Within r2SCAN+rVV10, L12-ordered Fe3Pd is found to have a net magnetic moment μ of 2.2 μB/atom.
Within HSE06@PBE, the (110) surface of Zn2GeO4 [I-42d] (5.0 Å film) is found to have an electron affinity of 5.2 eV.
Within PBEsol, the neutral V_S defect in Mn1 S2 [Pa-3, #205] (supercell of 24 atoms) is found to have an average outward breathing displacement of the defect's nearest neighbours of 0.021 Å and a maximum atomic displacement in the host lattice of 0.141 Å.
The neutral B_N defect (next to 1 Al and 3 B) in Al1 B1 N2 [P3m1, #156] (36-site supercell, all Δμ = 0 relative to the elemental phases) was studied in PBEsol, where its formation energy equals 5.0 eV.
As1 Br1 Zn2(11-20) [R3m, #160] (t_film = 8.1 Å) was studied in HSE06, where its electron affinity equals 3.6 eV.
Within PBE, Nb [Im-3m, #229] is found to have a D(E) averaged from about 0.2 eV below to about 0.2 eV above EF of 1.452 states/eV per atom and an average Fermi velocity of 5.826 10⁵ m/s.
The Ga_Al defect in Al2 C4 Ta3 Ti3 [P-3m1, #164] (with 25% gallium) was studied in PBEsol, where its D(E) averaged from about 0.4 eV below to about 0.4 eV above EF equals 0.295 states/eV per atom.
Within PBE, O3 Si1 Zn1(1 0 0) [C2/m, #12] (t_film = 10.0 Å) is found to have an average nearest-neighbor distance ⟨dNN⟩ of 1.794 Å, an extent of the slab's atomic coordinates along the surface normal of 8.270 Å and a minimum atomic pair distance r_min of 1.708 Å.
The neutral V_Ga defect (6-fold site) in Al1 Ga1 O3 [Cm, #8] (supercell of 30 atoms) was studied in r²SCAN, where its calculated largest gap near EF equals 3.411 eV and its calculated HOMO-LUMO energy gap ΔEHL equals 0.245 eV. Measurements on Al1 Ga1 O3 (alloy, R-3c) find a band gap of 6.45 eV (film, XPS energy-loss onset).
The (010) surface of SnGeTe2 [Cm] (4.3 Å film) was studied in LDA, where its extent of the slab's atomic coordinates along the surface normal equals 2.229 Å and its minimum atomic pair distance r_min equals 2.742 Å.
Within r2SCAN+D3(BJ), a 2D sheet of Sb2 Se2 Te1 [R3m, #160] (1-layer) is found to have a calculated minimum vertical band gap of 1.094 eV.
A (11-20) thin film of Cr1 Ni1 Te2 (≈8 Å thick, Te → S substitution at the outermost Te sites) was studied in PBE (remark: doubtful), where its net magnetic moment μ equals 0.5 μB/atom.
The Cu_Mg defect (site 2 of 2) in Mg2 N4 Si1 Sn1 [I-4, #82] (1/8 substitution) was studied in PET-OMat-S (machine-learned potential), where its ΔE_sub equals 3.2 eV.
Within PBEsol, Ga1 N4 Sc1 Y2(0 1 0) [Cm, #8] (t_film = 8.1 Å) is found to have an average nearest-neighbor distance ⟨dNN⟩ of 2.065 Å, an extent of the slab's atomic coordinates along the surface normal of 6.596 Å and a minimum atomic pair distance r_min of 1.856 Å.
Within PBE, Ga1 In1 Sb2 [R3m, #160] (remark: doubtful) is found to have a D(E) averaged from about 0.4 eV below to about 0.4 eV above EF of 0.065 states/eV per atom.
O7 Sc2 Si1 Ti1 [Cm, #8] was studied in PBE, where its formation energy equals -3.2 eV/atom.
The neutral Ti_Nb defect in Nb1 S4 Ti1 [P-6m2, #187] (supercell of 24 atoms) was studied in SCAN, where its D(E) averaged from about 0.4 eV below to about 0.4 eV above EF equals 0.424 states/eV per atom.
Ag2 Hg1 Si1 Te4(1 0 0) [I-42m, #121] (t_film = 6.3 Å) was studied in r²SCAN, where its E_vac − E_VBM equals 5.4 eV.
Within PBE, the neutral V_P defect (site 1 of 2) in As1 Ga4 P3 [Amm2, #38] (supercell of 32 atoms) is found to have an average outward breathing displacement of the defect's nearest neighbours of -0.146 Å and a maximum atomic displacement in the host lattice of 0.787 Å.
Within RPBE, SiGeN2O [P21] (remark: doubtful: it includes the strain energy of another functional's geometry) is found to have a formation energy of -0.9 eV/atom.
A 2D sheet of Bi1 Sb1 Se2 Te1 [R3m, #160] (1-layer) was studied in PBE+D3, where its electron affinity equals 4.7 eV.
Ge7 Si5 [P3m1, #156] was studied in MACE-MPA-0 (machine-learned potential), where its modulus of rigidity (Hill average) equals 48.21 GPa, its E_Hill equals 120.1 GPa, its elastic constant C11 equals 142.8 GPa, its elastic constant C12 equals 52.42 GPa, its elastic constant C13 equals 34.61 GPa and its elastic constant C33 equals 179.3 GPa.
A 2D sheet of C [R-3m, #166] (3L) was studied in rev-vdW-DF2 (remark: doubtful), where its electron work function equals 4.4 eV. Experiment gives C (monolayer graphene, P63/mmc) a work function of 4.62 eV (monolayer, photoemission low kinetic energy cutoff).
Ge1 Si3(0 0 1) [P2/m, #10] (hydrogen-terminated film, 6.7 Å thick) was studied in PBE0@PBE, where its calculated minimum vertical band gap equals 2.408 eV.
A (11-20) film of MgZn4S5 (about 8 Å thick (on the ordered crystal's own axes), with O for the outermost S) was studied in PBE, where its calculated band-gap energy equals 1.7 eV.
A (110) thin film of Si2 W1 (≈11 Å thick, W → Nb substitution at the outermost W sites) was studied in PBEsol, where its D(E) averaged from about 0.2 eV below to about 0.2 eV above EF equals 0.422 states/eV per atom.
Within PBE, the (010) surface of Ta3Ti [Cmmm] (7.0 Å film) is found to have an electron work function of 4.7 eV.
The Zn_Ni defect in Al2 Co1 Ni1 [P2/m, #10] (1/8 substitution) was studied in r²SCAN, where its D(E) averaged from about 0.4 eV below to about 0.4 eV above EF equals 0.524 states/eV per atom, its spin polarisation near the Fermi level equals -29.87 %, its total spin magnetic moment of the cell equals 7.854 μB and its maximum local spin moment equals 1.077 μB.
Within PBE, Bi1 Mn2 Sb1(11-20) [P-6m2, #187] (t_film = 8.4 Å) is found to have a D(E) averaged from about 0.2 eV below to about 0.2 eV above EF of 0.572 states/eV per atom, a spin polarisation near the Fermi level of -8.55 % and a maximum local spin moment of 3.662 μB.
The neutral F_i defect in Al3 Cd1 Ga1 O8 Zn1 [R3m, #160] (supercell of 28 atoms) was studied in PBEsol, where its total spin magnetic moment of the cell equals 1 μB and its maximum local spin moment equals 0.477 μB.
Cd3 Pd1(1 1 1) [Pm-3m, #221] (t_film = 4.8 Å) was studied in PBE (remark: doubtful: the k-mesh, or the interpolation on it, may be too coarse), where its D(E) averaged from about 0.2 eV below to about 0.2 eV above EF equals 0.359 states/eV per atom.
The In_Al defect in Al1 Fe3 [Fm-3m, #225] (1/8 substitution) was studied in LDA, where its total spin magnetic moment of the cell equals 43.6 μB and its maximum local spin moment equals 2.274 μB.